First-principles data

HSE06 gives monoclinic CaCoGe2O6 (space group C2/c) a size of the largest magnetic moment inside any cobalt atomic sphere of 2.63 μ_B. In the lab, it shows an ordered moment of 3.28 μB (for Co, 1.4 K, neutron powder diffraction).

r2SCAN+rVV10 predicts that monoclinic Cs2Sc2HfS6 (space group C2/m) has a shortest Hf–S distance of 2.55 Å, a shortest Sc–S distance of 2.59 Å and a shortest Cs–S distance of 3.42 Å.

r2SCAN predicts that tetragonal Er2Fe3Si5 (space group P4/mnc) has a mean Bader effective charge QB of Er of 1.54 e, a mean Bader effective charge QB of Fe of -0.43 e and a mean Bader effective charge QB of Si of -0.36 e.

r2SCAN gives Ru5GeSi4 (space group P4/mmm) a silicon 3p occupation number per atom of 2.5 and a centre of gravity of the occupied Si 3p states with respect to the Fermi energy of -5.61 eV.

r2SCAN predicts that VMo2Mn5B2 (space group P4/mbm) has a resistivity × MFP, worst axis of 23.5 ×10⁻¹⁶ Ω m² and a degree of spin polarization of the current of -3 %.

r2SCAN predicts that AgBiOF2 (space group Cmcm) has a stiffness matrix element C11 of 136 GPa, a stiffness matrix element C12 of 57.4 GPa, a stiffness matrix element C13 of 68.1 GPa, a stiffness matrix element C22 of 80.6 GPa, a stiffness matrix element C23 of 55.3 GPa and a stiffness matrix element C33 of 146 GPa.

r2SCAN predicts that rhombohedral La2Pd2Cu15 (space group R-3m) has an ε1 at 633 nm of -5.6 and a dielectric loss factor ε″ at 633 nm wavelength of 15.

r2SCAN+U gives RbSrMoF6 (space group Imma) an E(VB) − E(VB−1) in the spin channel of the valence-band maximum of 0.00 eV and a separation of the valence-band edges of the two spin channels of 2.54 eV.

r2SCAN gives ScV4Ru5 (space group P4/mmm) a ΔEf of -0.4 eV/atom.

r2SCAN predicts that orthorhombic V3ZnC (space group Cmcm) has a rigidity modulus of 92.2 GPa, a modulus of elasticity of 236 GPa, a Poisson's ratio σ of 0.28, a crystal density of 6.41 g/cm3, a bulk modulus of 180 GPa and a universal elastic anisotropy index of 0.36.

r2SCAN gives tetragonal VPd6Zn (space group P4/mmm) a net magnetization of 0.0 μ_B/atom.

r2SCAN+U predicts that orthorhombic CaNiVO(PO4)2 (space group Pnma) has a B/G ratio of 1.86, a compressional wave velocity of 6.74 km/s, a shear-wave speed cs of 3.77 km/s, an average sound velocity of 4.20 km/s, a Debye temperature θD of 548 K and a minimum phonon thermal conductivity of 1.5 W/m·K.

r2SCAN+rVV10 predicts that rhombohedral Rb4La3CeSe8 (space group R-3m) has an E(VB) − E(VB−1) in the spin channel of the valence-band maximum of 1.52 eV and a separation of the valence-band edges of the two spin channels of 1.50 eV.

r2SCAN+rVV10 gives trigonal Rb2GdYSe4 (space group P-3m1) a conduction-band effective mass parallel to the ab plane of 0.59 mₑ and an effective mass of electrons along the crystallographic c axis of 0.86 mₑ.

r2SCAN predicts that Ti2BiS (space group R-3m) has a partial DOS of Ti 3d states at EF per eV and Ti atom of 1.29, a partial DOS of Bi 6s states at EF per eV and Bi atom of 0.011, a partial DOS of Bi 6p states at EF per eV and Bi atom of 0.32 and a partial DOS of S 3p states at EF per eV and S atom of 0.025.

r2SCAN gives monoclinic V2Pd5Pt5 (space group C2/m) a stiffness matrix element C44 of 111 GPa, a stiffness matrix element C55 of 105 GPa, a stiffness matrix element C66 of 118 GPa, a stiffness matrix element C15 of 2.7 GPa, a stiffness matrix element C25 of 4.1 GPa and a stiffness matrix element C35 of 0.1 GPa.

r2SCAN gives orthorhombic La3Ni6Zn5 (space group Immm) a DOS at the Fermi level of 0.60 per eV per atom.

r2SCAN gives tetragonal ZrTi2PtN (space group P4/mmm) a nitrogen 2p occupation number per atom of 4.1 and a centre of gravity of the occupied N 2p states with respect to the Fermi energy of -5.40 eV.

r2SCAN+rVV10 predicts that monoclinic Tl2CeCu2Se4 (space group C2/m) has an electron m* (∥ b) of 10 mₑ.

r2SCAN+rVV10 gives K2DyTmTe4 (space group P2/m) a ΔEf of -1.6 eV/atom.

HSE06 gives monoclinic PaO(OH)Se (space group P21/m) a computed lowest direct bandgap of 1.29 eV, a computed band gap with SOC of 0.95 eV and a computed smallest same-k valence-to-conduction gap with SOC of 1.01 eV.

r2SCAN predicts that tetragonal Hf2TiAgN (space group P4/mmm) has a ⟨μ_spin(Ti)⟩ including induced moments of 0.82 μ_B.

r2SCAN predicts that PdSnGe (space group F-43m) has a germanium 4s occupation number per atom of 1.6, a centre of gravity of the occupied Ge 4s states with respect to the Fermi energy of -8.31 eV, a germanium 4p occupation number per atom of 2.6 and a centre of gravity of the occupied Ge 4p states with respect to the Fermi energy of -3.57 eV.

r2SCAN gives Ag3AsS4 (space group P-43n) a crystal density of 5.05 g/cm3.